DFT results

| Crystal | Symmetry | Case | Theory | Remark | Result | expt. |
|---|---|---|---|---|---|---|
| monoclinic N5Nb3Ta2 | C2/m | - | optB88-vdW | - | density of states N(E) averaged over approximately EF ± 0.2 eV 0.364 states/eV per atom | - |
| BiSbSeTe2 | - | sheet | PBE+D3(BJ) | doubtful | valence band maximum below the vacuum level 5.2 eV | - |
| Mg2SiO4 | Fd-3m | +3.6% shear strain between [001] and [110] | DFT-PBE | - | strain energy Es 4.923 meV per atom; shear component of the stress tensor 4.507 GPa | - |
| CsCl-type AlFe | - | +1.2% biaxial strain in the (001) plane | DFT (LDA) | - | volume per atom 11 Å^3/atom | unstrained AlFe (Pm-3m): volume = 12.32 Å³/atom (diffraction) |
| orthorhombic CGePbSn | Pmm2 | - | PET-MAD-S 1.6 (machine-learned potential) | doubtful: it relaxed to a cell whose proportions differ from the given one's by over 8%; without LO-TO splitting | highest optical phonon frequency at Γ 510 cm^-1 | - |
| hexagonal CLi6S | P-6m2 | - | MACE-MPA-0 (machine-learned potential) | - | elastic constant C44 22.22 GPa; VRH Poisson's ratio 0.312; polycrystalline longitudinal sound velocity 6.904 km/s; polycrystalline shear wave velocity 3.607 km/s; θD from elastic constants 524.0 K | - |
| cubic O3Re | - | - | DFT-r2SCAN | - | lowest zone-centre optic mode frequency (negative when imaginary) 340.6 cm^-1 | - |
| tetragonal F6Li2V | P42/mnm | - | DFT-r2SCAN | - | theoretical lowest unoccupied minus highest occupied band energy on the Brillouin-zone sampling grid (can exceed the band gap, 0 if smaller than 0.1 eV) 0.84 eV | - |
| hexagonal MoP | P-6m2 | - | DFT (LDA) | - | volume per atom 14 Å^3/atom | volume = 14.35 Å³/atom (diffraction) |
| PI3 | - | sheet | DFT-PBE | - | lowest zone-centre optic mode frequency (negative when imaginary) -80.21 cm^-1 | - |
| Pb2HfZrO6 | P4mm | +2% biaxial strain in the (100) plane | DFT-PBEsol | - | c 17.22 Å; crystallographic density Dx 8.847 g/cm^3; average nearest-neighbor distance 2.133 Å; shortest Pb nearest-neighbour distance 2.532 Å; longest center-to-vertex distance in the Pb coordination polyhedron 2.564 Å; strain along the (100) plane normal -1.289 % | - |
| monoclinic As8NbTaW2 | Cm | -2% biaxial strain in the (100) plane | PET-MAD-S 1.6 (machine-learned potential) | - | volume per atom 17 Å^3/atom | - |
| hexagonal Co8Ge3Si | P-6m2 | - | WC | - | density of states N(E) averaged over approximately EF ± 0.4 eV 1.261 states/eV per atom | - |
| rhombohedral Hg2SeTe | R3m | - | SevenNet-l3i5 (machine-learned potential) | without LO-TO splitting | highest optical phonon frequency at Γ 150 cm^-1 | - |
| W2MoS4Se2 | P3m1 | -1% uniaxial strain along [0001] | PBE+D3(BJ) | doubtful | average electron effective mass 0.65 m0 | - |
| spinel Y2CdS4 | Fd-3m | -0.5% biaxial strain in the (001) plane | DFT-PBEsol | without LO-TO splitting | highest optical phonon frequency at Γ 334 cm^-1 | - |
| trigonal Mo2SeTe3 | P3m1 | - | GW (G₀W₀@PBE) | doubtful | theoretical bandgap energy 0.9 eV | - |
| bcc Fe | Im-3m | - | DFT-r2SCAN | - | density of states N(E) averaged over approximately EF ± 0.2 eV 0.722 states/eV per atom; Fermi-surface average of vF 4.464 10⁵ m/s; near-EF spin polarization -66.74 %; maximum local spin moment 2.681 Bohr magnetons | ordered moment = 2.2 μB (for Fe, neutron scattering) |
| hexagonal AlInO3 | P63/mmc | -0.75% biaxial strain in the (0001) plane | DFT-r2SCAN | - | strain along the (0001) plane normal 0.644 % | - |
| Ag2PbGeS4 | Ama2 | - | optB88-vdW | doubtful: it includes the strain energy of another functional's geometry | heat of formation -0.4 eV atom⁻¹ | Ag2PbGeS4 (phase not stated): formation enthalpy = -303.6 kJ/mol (298 K, saturated solid solution based on the compound, extrapolated from 240-290 C, EMF) |
| hexagonal NbSeTe | P-6m2 | - | PBE+D3(BJ) | - | lowest zone-centre optic mode frequency (negative when imaginary) 21.91 cm^-1 | - |
| tetragonal Ba3F2In2O5 | I4/mmm | - | PET-OMAD-S (machine-learned potential) | - | incompressibility 92 GPa | - |
| NaH6TeO6F | R3 | -0.8% uniaxial strain along [0001] | DFT-PBE | - | theoretical direct band gap 3.774 eV | - |
| orthorhombic Ge3Pd8Si | Pmm2 | - | DFT-r2SCAN | - | crystallographic density Dx 10.26 g/cm^3; average nearest-neighbor distance 2.502 Å; a-axis length 4.372 Å; cell length b 5.666 Å; c 7.171 Å; average Pd-site bond length (first coordination sphere) 2.792 Å | - |
| tetragonal Al5Ni4Pt | P4/mmm | - | DFT-PBE | - | heat of formation -0.7 eV atom⁻¹ | - |
| monoclinic As2Ga4P3Sb | Cm | +2% biaxial strain in the (001) plane, other dimensions held | GFN1-xTB (tight binding) | - | strain energy Es 6.851 meV per atom; average in-plane stress (σxx + σyy)/2 (tensile > 0) 2.204 GPa | - |
| trigonal Na6OS5 | P31m | -0.5% biaxial strain in the (0001) plane | DFT-PBE | - | one-third of the trace of the high-frequency dielectric tensor 3.641; n∞ (orientational average) 1.908 | - |
| PbSnO2 | P4mm | +2% uniaxial strain along [001], other dimensions held | GLLB-SC | - | average electron effective mass 0.32 m0 | - |
| trigonal NbS2Se2Ta | P3m1 | +3% biaxial strain in the (0001) plane | PBE+D3(BJ) | - | volume per atom 21 Å^3/atom | - |
| trigonal Se | - | - | SevenNet-l3i5 (machine-learned potential) | doubtful: it relaxed to a cell whose proportions differ from the given one's by over 8% | GH 1.88 GPa; VRH-averaged elastic modulus E 4.87 GPa; elastic constant C11 2.56 GPa; elastic constant C12 1.29 GPa; elastic constant C13 3.27 GPa; elastic constant C33 33.21 GPa | shear modulus = 6.46 GPa (gray), Young's modulus = 23.4 GPa (trigonal, isotropic value calculated from elastic data), C11 = 19.8 GPa (at room temperature, on a single crystal), C12 = 6.6 GPa (single crystal), C13 = 26.2 GPa (hexagonal, single crystal, 300 K), C33 = 74.1 GPa (hexagonal, single crystal, 300 K) |
| AuCl | - | free-standing 2D crystal, on the lattice of AuBr | DFT-PBE | - | thickness d from the bottommost to the topmost atom 3.651 Å | - |
| cubic Ba2InO6Ta | Fm-3m | - | HSEsol | - | theoretical bandgap energy 5.8 eV | - |